Simulation summary

HSE06+D3 run on In2Te5 (#12) finished: volume = 35.4 Å³/atom; vs measured: In2Te5 (C2/c): volume = 35.19 Å³/atom (diffraction)
HSE06+D3(BJ) run on monoclinic VTe2, sheet, 1-layer slab (remark: doubtful) finished: work function = 5.52 eV; vs measured: VTe2 (P-3m1): work function = 4.7 eV (film, 1 layer, (001) face, 300 K, synchrotron photoemission)
PBEsol run on Pt3Pd2Zn4 (#164), V_Pd^0 center, 36-atom supercell, elemental reference states finished: defect formation energy = 1.29 eV
rMS-RPBEl run on FeRh4Si2 (#166) finished: density of states within about 0.2 eV of the Fermi level = 0.250 states/eV per atom, spin polarisation near the Fermi level = 34.95 %, largest spin moment on one atom = 3.157 μB
r2SCAN+rVV10 run on Ni2CuS6 (C2/m) (remark: doubtful: it includes the strain energy of another functional's geometry) finished: energy of formation = -0.33 eV/atom
r2SCAN+D4+SOC run on Ba3Au (#166), (11-20) surface plane, 9.2 Å thick finished: density of states within about 0.2 eV of the Fermi level = 1.394 states/eV per atom
HSE06 run on Ba2NiO4 (#139), V_O^0 center (next to 1 Ni), 35-site supercell finished: density of states within about 0.4 eV of the Fermi level = 0.113 states/eV per atom
HSE06 run on CaV3O8 (#12), (110) surface plane, 9.3 Å thick finished: theoretical band gap = 2.59 eV